Within DFT (PBE), CdGeAs2 in Aem2 is found to have a ΔE_f of -0.07 eV/atom. Measurements on CdGeAs2 (I-42d) find a formation enthalpy of -64.8 kJ/mol.
Within DFT-LDA, AlLiO2 in R-3m is found to have a ΔE_f of -2.89 eV/atom. Experiment gives AlLiO2 (P41212) a formation enthalpy of -1190 kJ/mol, or -3.08 eV/atom (298 K, Kubaschewski's thermochemical tables).
Within PBE+D3(BJ), PtHfSe4 in P-3m1 is found to have a ΔE_f of -0.84 eV/atom.
Mo2SSeTe2 in P-6m2 (P-6m2 atomic arrangement with 0% mixed pairs) was studied in DFT-LDA, where its ΔE_f equals -0.57 eV/atom.